With HSE06 hybrid DFT, we obtain for Ga2InScO6 (R3, no. 146) a calculated bandgap energy of 4.51 eV.
With DFT (PBEsol), we obtain for GaAl3O6 (Pm, no. 6) a calculated bandgap energy of 3.35 eV. Measurements on GaAl3O6 (alloy, R-3c) find a band gap of 7.88 eV (film, XPS energy-loss onset).